How well do first-principles methods describe trigonal BiPO4?

Volume. Calculations give 15.03 Å³/atom with r²SCAN+rVV10 and 15.28 Å³/atom with r2SCAN meta-GGA. In the lab it is 15.08 Å³/atom (diffraction).

Density. Calculations give 5.51 g/cm³ with r2SCAN meta-GGA and 5.6 g/cm³ with r²SCAN+rVV10. Experiment gives 5.534 g/cm³ (ximengite, X-ray).